tetragonal LaVO₄ in I4₁/amd, under 3 GPa / DFT (PBEsol) / theoretical Eg 3.0 eV; vs experiment: LaVO4 (monoclinic monazite, P21/c) at ambient pressure: band gap 3.5 eV (powder)
Ba₄TeSe₃ in R3̄m / r2SCAN+D4 / average volume per atom 38 Å3/atom
CdTlN₃O₆ in R3 / r2SCAN meta-GGA / unit-cell edge length a 7.614 Å / c-axis lattice parameter 9.151 Å / density 4.931 g/cm^3 / mean nearest-neighbour distance 1.511 Å; vs experiment: a = 7.622, c = 9.23 Å (diffraction)
Y₃CuS₆ in P1̄ / B3LYP / theoretical Eg 1.0 eV